formula & symmetry & functional & remark & formation enthalpy [eV per atom] & experimental value \\
\hline
TaNb2N3 & Amm2, #38 & GGA-PBEsol & doubtful: it includes the strain energy of another functional's geometry & -1.60 & - \\
Pt2IrNiSi4 & Pm, #6 & LDA & doubtful: it includes the strain energy of another functional's geometry & -0.67 & - \\
NaLaZr2O6 & P4/mmm, #123 & GGA-PBE & - & -3.17 & - \\
Ba4Zr3TiO12 & P4/mmm & r²SCAN & - & -3.54 & - \\
GeSc2Te4 & Cmme & GGA-PBEsol & - & -0.81 & - \\
Ba2La2Ni4O11 & Cmmm, #65 & PBE+U & - & -2.22 & - \\
ZrCo2 & Fd-3m, #227 & WC & doubtful: it includes the strain energy of another functional's geometry & -0.38 & formation enthalpy = -0.371 eV/atom (298 K, direct synthesis calorimetry) \\
BaAu2ZrSe4 & Imm2, #44 & MACE-MPA-0 (machine-learned potential) & - & -0.79 & - \\
VHf2TaO8 & P2/m, #10 & LDA & doubtful: it includes the strain energy of another functional's geometry & -3.36 & - \\
Si3NbC4 & Cmmm, #65 & GGA-PBE & - & 0.40 & - \\
C3Si & P3m1, #156 & LAK & doubtful: it includes the strain energy of another functional's geometry & 0.43 & - \\
Sr2NBr & R-3m & PBE+D3(BJ) & - & -1.49 & - \\